Calculated properties

At the r²SCAN level, InRaGeH (space group #156) shows a B$_0$ of 41 GPa.
According to r2SCAN+rVV10, iron oxyfluoride (space group #33) has a heat of formation of -2.1 eV per atom.
According to r2SCANh, AgBaTeF (space group #129) has a calculated band gap of 2.6 eV.
In the lab, MgIn2S4 (Fd-3m) shows a volume of 21.80 Å³/atom (diffraction). At the PBE level, magnesium indium sulfide (space group #82) shows a volume of 26 Å³/atom.